Simulation summary

Compound & Symmetry & System & lab value & Method & Volume [Å3/atom] \\
\hline
Au$_{3}$CuSn$_{4}$ & No. 12 & -2% biaxial strain in the (001) plane & - & PBEsol & 21.1 \\
monoclinic ZrO$_{2}$ & No. 14 & +1% uniaxial strain along [001] & unstrained ZrO2 (P21/c): volume = 11.88 Å³/atom (diffraction) & MACE-MPA-0 (machine-learned potential) & 12.4 \\
Mg5S4Se & I4/mmm & - & - & SevenNet-0 (machine-learned potential) & 18.5 \\
In$_{2}$PCl & No. 187 & at 4 GPa & - & rev-vdW-DF2 & 28.3 \\